First-principles data

| Formula | Space group | System | lab value | Theory | Remark | Result |
|---|---|---|---|---|---|---|
| Fe$_{13}$Ge$_3$ | Pm$\bar{3}$m, no. 221 | under uniaxial strain of +3% in the [111] direction | - | DFT (PBEsol) | - | DOS within ~0.4 eV of E$_F$ 0.954 states/eV per atom; spin polarization near the Fermi level -7.48 %; highest spin magnetic moment among all atomic sites 2.496 μB; σ$_{uniaxial}$ (tensile > 0) 8.869 GPa |
| BaNO₂Ta | Imma | - | - | SevenNet-0 (machine-learned potential) | - | average volume per atom 14.2 A^3/atom |
| InMnNb | P6$_3$/mmc, no. 194 | - | - | HSE06 hybrid DFT | - | DOS within ~0.2 eV of E$_F$ 0.418 states/eV per atom; highest spin magnetic moment among all atomic sites 3.964 μB |
| HI$_2$Lu | P6$_3$/mmc, no. 194 | - | - | PET-OMat-S+D3(BJ) (machine-learned potential) | - | bulk modulus K 33 GPa |
| BiLuO$_7$Si$_2$ | C2, no. 5 | - | - | r2SCAN meta-GGA | doubtful | effective mass of electrons 1.94 m₀ |
| CrO$_{12}$W$_3$ | I4mm, no. 107 | keeping the W$_3$MoO$_{12}$ lattice | - | HSE06 hybrid DFT | - | calculated energy band gap 0.51 eV |
| Na2HfTaO6 | P4/mmm | - | - | DFT (PBEsol) | - | C$_{33}$ 412.6 GPa; C$_{44}$ 55.60 GPa; VRH Poisson's ratio 0.281; v$_L$ (polycrystal) 6.782 km s⁻¹; transverse elastic wave velocity in the polycrystal 3.744 km s⁻¹; elastic Debye temperature θ$_D$ 528.4 K |
| Co4Ga | I4/m | spins ferromagnetic | - | RPA@PBEsol | doubtful: it includes the strain energy of another functional's geometry | E$_{form}$ -0.05 eV per atom |
| AuCuBrI | P3m1 | - | - | r2SCAN meta-GGA | - | ρ$_{calc}$ 6.916 g/cm^3; mean distance to the closest neighbouring atom 2.506 Å; unit-cell parameter a 4.209 Å; cell length c 7.315 Å; mean distance d$_{avg}$ of the 4 nearest atoms from the Au site 2.749 Å |
| TiRh | P4/mmm | +1% biaxial strain in the (001) plane | - | r²SCAN-L | doubtful | strain energy E$_s$ 1.979 meV per atom |
| ordered Hf$_{0.5}$Ti$_{2.5}$C$_2$ | P3m1, no. 156 | - | - | GFN1-xTB (tight binding) | - | lowest optical-branch frequency at the BZ center (negative for an imaginary mode) -51.79 cm⁻¹ |
| CH$_3$N$_3$O$_2$S | P$\bar{1}$, no. 2 | under uniaxial strain of +1% in the [001] direction | - | DD-r²SCANH | - | calculated smallest direct gap 8.329 eV |
| brookite O$_2$Ti | Pbca, no. 61 | under uniaxial strain of -0.75% in the [100] direction | unstrained O2Ti (brookite, Pbca): band gap = 3.0 eV | B3PW91 | - | calculated energy band gap 4.07 eV |
| Ag$_5$AlNiRu | Pmm2, no. 25 | - | - | DFT-LDA | - | DOS within ~0.2 eV of E$_F$ 0.821 states/eV per atom; spin polarization near the Fermi level -14.23 %; highest spin magnetic moment among all atomic sites 0.301 μB |
| B$_5$N$_4$Sb | Imm2, no. 44 | - | - | DFT (PBEsol) | - | average volume per atom 7.9 A^3/atom |
| ordered In$_{0.5}$Ga$_{0.5}$P$_{0.25}$As$_{0.75}$ | F$\bar{4}$3m, no. 216 | - | - | HSE06 hybrid DFT | - | ρ$_{calc}$ 5.189 g/cm^3; mean distance to the closest neighbouring atom 2.490 Å; unit-cell parameter a 11.70 Å |
| BrCoO | Pmmn, no. 59 | - | - | r²SCAN+rVV10 | - | bulk modulus K 58 GPa |
| As$_4$AuHf$_2$ | P$\bar{4}$m2, no. 115 | - | - | RPA@r²SCAN | - | E$_{form}$ -0.57 eV per atom |
| MoSe$_4$Ta$_2$Te$_2$ | P3m1, no. 156 | under biaxial strain of +4.5% in the (0001) plane | - | r²SCAN+rVV10 | - | unit-cell parameter a 3.631 Å; cell length c 20.34 Å; ρ$_{calc}$ 7.360 g/cm^3; mean distance to the closest neighbouring atom 2.673 Å; minimum first-shell coordination distance d$_{min}$ of Te 2.737 Å; largest Te–ligand distance in the first coordination shell 2.739 Å |
| Pt4CoAl5 | P4/mmm | - | - | r²SCAN+rVV10 | - | net magnetization 0.09 μB/atom |
| CaSn$_2$Te$_3$ | P$\bar{3}$m1, no. 164 | - | - | r2SCAN meta-GGA | - | E$_{form}$ -0.78 eV per atom |
| HgS$_2$TeZn$_2$ | Cm, no. 8 | keeping the Cd$_2$HgS$_2$Te lattice | - | WC | doubtful: the gap is so narrow that the bands may be inverted | hole effective mass m$_h$* harmonically averaged over directions 0.108 m₀ |
| NaTaO2 | R3m | - | - | DFT-LDA | - | calculated energy band gap 1.47 eV |
| AgNbO$_3$ | C2/m, no. 12 | - | - | r2SCAN meta-GGA | - | elastic Debye temperature θ$_D$ 273.9 K |
| Au$_6$SbTa | P4/mmm, no. 123 | - | - | DFT (PBEsol) | - | average volume per atom 18.1 A^3/atom |
| Cd$_3$Rh$_2$ | P$\bar{3}$m1, no. 164 | - | - | HSE06 hybrid DFT | - | average volume per atom 19.0 A^3/atom |
| Ba$_8$H$_8$SeTe$_3$ | C2/m, no. 12 | - | - | HSE06 hybrid DFT | - | calculated energy band gap 2.46 eV |
| BaO$_7$Si$_2$Zn$_2$ | Cmcm, no. 63 | - | BaO7Si2Zn2 (Cmc21): volume = 13.93 Å³/atom (diffraction) | PET-OMAD-S (machine-learned potential) | - | average volume per atom 14.0 A^3/atom |
| FePd$_2$Rh | P4/mmm, no. 123 | - | - | r2SCAN meta-GGA | - | C$_{12}$ 192.5 GPa; C$_{13}$ 153.6 GPa; C$_{33}$ 277.8 GPa; C$_{44}$ 114.6 GPa; highest spin magnetic moment among all atomic sites 3.430 μB; VRH Poisson's ratio 0.313 |
| CaPdIn4 | Cmcm | - | - | DFT (PBEsol) | - | E$_{form}$ -0.48 eV per atom |
| AgAl$_6$CuNi$_2$ | P3m1, no. 156 | - | - | MACE-MPA-0 (machine-learned potential) | - | average volume per atom 15.0 A^3/atom |
| Rb2Se5 | C2/m | - | - | r²SCAN+D3(BJ) | - | calculated energy band gap 1.11 eV |